NbPt (space group Amm2), [001] axis strained by +1%, remaining dimensions unchanged by PET-MAD-S 1.6 (machine-learned potential) (remark: without LO-TO splitting) => top optical phonon 211 cm⁻¹
NbTi3Ge2 (space group I4mm) by DFT-PBEsol => energy of formation -0.62 eV per atom
lead diselenide (space group I4/mcm), +1.5% biaxial (001) strain at constant perpendicular cell length by DFT (LDA) => energy relative to the unstrained cell 4.912 meV/atom, mean in-plane stress, positive in tension 2.000 GPa
PtFe3 (space group R-3m) by HSE12s => volume 13.9 Å³ per atom [measured: PtFe3 (Pm-3m): volume = 14.49 Å³/atom (diffraction)]